Computed values

compound  space group  system  expt.  functional  remark  result
Zr3Si3N8  P-6  +1.6% biaxial strain in the (0001) plane, other dimensions held  -  TPSS  -  calculated band-gap energy 2.16 eV
zinc-blende SiGe  F-43m  -  -  MACE-MPA-0 (machine-learned potential)  -  bulk modulus K 75 GPa
ordered Ga₀.₅In₀.₅As₀.₅Sb₀.₅  Pmm2, no. 25  +6.75% shear deformation between [100] and [010]  -  PBE+D3  -  calculated band-gap energy 0.00 eV
ordered Ta₀.₅Nb₀.₅NiAl₂  Cm, no. 8  at 5 GPa  -  PBEsol  -  average volume per atom 14.0 Å^3/atom
SrNb₂O₆  P4/mmm, no. 123  -  SrNb2O6 (P21/c): volume 13.18 Å³/atom (diffraction)  MACE-MPA-0 (machine-learned potential)  -  average volume per atom 14.3 Å^3/atom
Cd₅HgS₅Se  P31m, no. 157  -  -  rSCAN  doubtful: it includes the strain energy of another functional's geometry  ΔEf -0.69 eV atom⁻¹
Sr₂PtTeO₆  I4/m, no. 87  (100) in-plane biaxial strain of -1.5%  -  PBE  -  total energy per atom referenced to zero strain 4.492 meV/atom; avg. in-plane stress (+ = tension) -3.425 GPa
IrCoCu₂Al₄  Cmm2, no. 35  uniaxial [010] strain of +1.5%  -  PBE  -  electronic density of states near the Fermi level (within about 0.2 eV) 0.091 states/eV per atom; total energy per atom referenced to zero strain 2.365 meV/atom; uniaxial stress (tension positive) 3.834 GPa
Ca₃NbCAs₂  P6̄m2, no. 187  -  -  MACE-MPA-0 (machine-learned potential)  -  average volume per atom 22.7 Å^3/atom
Sr2ZrRuO6  I4/m  at 4.5 GPa  -  PBE  -  calculated band-gap energy 0.00 eV
CoNi₃B₂  Fmm2, no. 42  uniaxial [001] strain of +3%  -  PBE  -  magnetization M 0.14 Bohr magnetons per atom
Ge₂Si₃C₃Sn₂  R3m, no. 160  -  -  MACE-MPA-0 (machine-learned potential)  without LO-TO splitting  maximum zone-center phonon frequency (no LO-TO splitting) 744 cm^-1
CdZn₂STe₂  Cm, no. 8  -  -  Stillinger-Weber (force field)  -  lowest ω_opt(Γ) (< 0 if imaginary) 72.66 cm^-1
Ag₂Fe₂B₂O₇  Cc, no. 9  -  -  PBE+U  -  calculated E_CBM − E_VBM over the mesh k-points only (may exceed the true Eg, taken as 0 if below 0.1 eV) 1.52 eV
B4 MgO  -  at 6 GPa  MgO (periclase, Fm-3m) at ambient pressure: density 3.6 g/cm³ (specific gravity)  PBEsol  -  unit-cell parameter a 3.441 Å; unit cell dimension c 4.137 Å; mass density 3.155 g cm⁻³; mean NN distance 1.987 Å; distance from oxygen to the closest atom in its first coordination shell 1.987 Å; d_max from O to its first coordination shell 2.069 Å
TiWO5  I4mm  -  -  r2SCAN  doubtful: it includes the strain energy of another functional's geometry  ΔEf -2.55 eV atom⁻¹
1T-CrTe₂  -  fixed RhTe₂ cell  -  PBE  -  density of states at the Fermi level 0.592 states/eV per atom; average vF 5.320 10⁵ m/s; spin polarisation in the vicinity of the Fermi level 15.06 %; maximum spin magnetic moment on a single atom 3.406 Bohr magnetons
ordered AlAs₀.₅Sb₀.₅  R3m, no. 160  -  -  PBEsol+D3(BJ)  -  bulk modulus K 64 GPa
rock-salt SiC  Fm-3m  -  SiC (phase not stated): formation enthalpy -66.2 kJ/mol (298 K)  RPBE  doubtful: it includes the strain energy of another functional's geometry  ΔEf 0.53 eV atom⁻¹
FeBr2  -  sheet, +4% biaxial strain in its plane  -  MACE-MPA-0 (machine-learned potential)  -  total energy per atom referenced to zero strain 15.94 meV/atom; avg. in-plane σ2D (tension > 0) 1.427 N/m
Ba₂Ti₂Fe₂As₄O  I4/mmm, no. 139  (001) in-plane biaxial strain of +3.6%  -  rev-vdW-DF2  doubtful  electronic density of states near the Fermi level (within about 0.4 eV) 0.750 states/eV per atom
Ti₃C₂  R3m, no. 160  (0001) in-plane biaxial strain of +1%  -  PBE  -  average volume per atom 12.4 Å^3/atom
ZnSiO3  C2/m  +3% uniaxial strain along [010]  -  PET-MAD-S 1.6+D3(BJ) (machine-learned potential)  without LO-TO splitting  maximum zone-center phonon frequency (no LO-TO splitting) 935 cm^-1
SnGaSbS₄  I4̄m2, no. 119  -  -  PBE  -  electronic density of states near the Fermi level (within about 0.2 eV) 0.229 states/eV per atom